Benchmark for K2Ta3Cl9 (C2/m)

Volume
- calculated, rev-vdW-DF2: 24.98 Å³/atom
- calculated, DFT-r2SCAN: 25.97 Å³/atom
- calculated, r2SCAN+rVV10: 24.7 Å³/atom
- experiment: 25.31 Å³/atom (293 K, diffraction)